compound; space group; case; measured; theory; remark; theoretical E_gap [eV]
Sn2Si4CGe5; Cm; -; -; MS2; -; 0.00
AlGaSc2O6; Cm; -; -; SCAN; -; 3.41
rock-salt CsCl; Fm-3m; -; CsCl (Pm-3m): band gap = 8.2 eV; PBE+D3(BJ); -; 4.95
K2PtCl6-type MoRb2Cl6; -; -; -; PBEsol; -; 0.00
Hg2O; Pn-3m; P = 2 GPa; -; r2SCAN+D3(BJ); -; 0.00
In2NP; P4/mmm; -; -; r2SCAN; -; 0.00
SnZrSrBaO6; F-43m; under biaxial strain of +2.4% in the (001) plane; -; HSE06@PBE; -; 5.71
wurtzite ZnO; P6_3mc; -; band gap = 3.3 eV (hexagonal); GW (G₀W₀@LDA); -; 2.20
NiCoMo2P2; P-62m; P = 1.5 GPa; -; RPBE; -; 0.00
ZnCdSe2; P-4m2; -; ZnCdSe2 (alloy, F-43m): band gap = 2.1 eV (experimental value quoted from Adachi's 2009 compilation); HSE06@PBE; -; 1.72
AlScAs2; R-3m; -; -; PBE; -; 0.00
Zn3Mn; P4/mmm; under biaxial strain of +1.6% in the (001) plane; -; PBE; -; 0.00
Al2NiRu; P4/mmm; under biaxial strain of -0.8% in the (001) plane; -; PBEsol; -; 0.00
NbTaN2; P3m1; P = 2.5 GPa; -; r2SCAN; -; 0.00
MgGeO3; C2/m; under biaxial strain of -1.5% in the (001) plane; unstrained MgGeO3 (Pbca): optical gap = 5.68 eV (polycrystal, 295 K, diffuse reflectance); HSE06@PBE; -; 4.60
Sn3MgO4; P4mm; -; -; HSE06@PBE; -; 1.49
NbVO5; Pm; under biaxial strain of +1.6% in the (001) plane; -; GW (G₀W₀@PBEsol); -; 2.13
PtCoFe2; Amm2; -; -; AM05; -; 0.00
FeKTe2; C2/c; under biaxial strain of -1.5% in the (010) plane; -; HSE06; -; 1.20
Al3PAs2; Cm; -; -; HSE06@PBE; -; 2.13
YScN2; P3m1; -; -; GW (G₀W₀@PBE); -; 2.17
NbTaK2O6; P4/mmm; +3% shear deformation between [110] and [001]; unstrained KTa0.5Nb0.5O3 (alloy): band gap = 3.6 eV; HSE06@PBE; -; 3.47
WMoSe2Te2; P3m1; +2% biaxial strain in the (0001) plane; -; HSE06@PBE; doubtful: the step to a band edge, which was taken from another method's bands, may not hold here; 0.92
Zr2PbSrO6; P4/mmm; -; -; PBE0@PBE; -; 5.27
Ba2SnPbO6; P4/mmm; -3% biaxial strain in the (100) plane, other dimensions held; -; PBE; -; 0.00
Al2GaYN4; P-42m; +3.6% shear deformation between [110] and [001]; -; HSE06@PBE; -; 3.04
Sr2CaMoO6; Fm-3m; -; Sr2CaMoO6 (P21/c): optical gap = 2.7 eV (at room temperature, from the onset of optical absorption); PBE0@PBE; -; 4.55
Sc2Ge2Te5; P-3m1; +3% [1-100] uniaxial strain; -; LDA (VWN); -; 0.62
ReWSe2Te2; P3m1; -; -; LDA+SOC; -; 0.00
Zr3N2O3; Cmcm; P = 6 GPa; -; optB88-vdW; -; 2.90
BiAlMg14; P-6m2; -; -; optB88-vdW; -; 0.00
MoSe2; -; sheet; -; MS2; -; 1.57